Within OFR2, orthorhombic ReIr₅ [Cmmm] is found to have a calculated bandgap of 0.00 eV.
When BeO (wurtzite, P63mc) is measured, the band gap is 10.6 eV. tetragonal BeO [I4/m] was studied in r2SCAN, where its calculated bandgap equals 7.19 eV.
tetragonal Ta₂Cu [I4/mmm] was studied in HSE06, where its calculated bandgap equals 0.00 eV.
Within HSE06, orthorhombic SrCaMn₄P₄ [Cmmm] is found to have a calculated bandgap of 0.00 eV.
orthorhombic V₃Nb₃Pt₂ [Pmm2] was studied in HSE06, where its calculated bandgap equals 0.00 eV.
trigonal GaSiSb [P3̄m1] (cell parameters taken from GaGeSb) was studied in PBEsol, where its calculated bandgap equals 0.00 eV.
orthorhombic Ga₂Al₃P₃Sb₂ [Imm2] was studied in HSE06, where its calculated bandgap equals 1.49 eV.
hexagonal YTi₃ [P6₃/mmc] (cell parameters taken from YZr₃) was studied in r2SCAN, where its calculated bandgap equals 0.00 eV.
Within HSE06+D3(BJ), monoclinic PbCl₄ [C2/c] is found to have a calculated bandgap of 3.19 eV.
hexagonal In₃V₂NiSe₆ [P6̄2m] was studied in PBEsol+DMFT, where its calculated bandgap equals 0.00 eV.
Measurements on unstrained Li2CdSnS4 (Pmn21) find an optical gap of 3.26 eV (diffuse-reflectance spectroscopy). Within HSE06, Li2CdSnS4 [I-42m] (+1.5% biaxial strain in the (001) plane) is found to have a calculated bandgap of 2.89 eV.
Within MS-B86bl, rhombohedral RaSrSTe [R3m] is found to have a calculated bandgap of 2.18 eV.
tetragonal AgMn₂GaTe₄ [I4̄2m] (cell parameters taken from AgMn₂InTe₄) was studied in HISS, where its calculated bandgap equals 2.41 eV.
Within r2SCAN+SOC, RbLaSnBr6 [P312] (+2% biaxial strain in the (11-20) plane) is found to have a calculated bandgap of 3.33 eV.
Within optB86b-vdW, rhombohedral GaAl₂BAs₄ [R3m] (cell parameters taken from GaAl₂BP₄) is found to have a calculated bandgap of 0.57 eV.
orthorhombic ScZr₂AgCu₂Al₃ [Amm2] was studied in HSEsol, where its calculated bandgap equals 0.00 eV.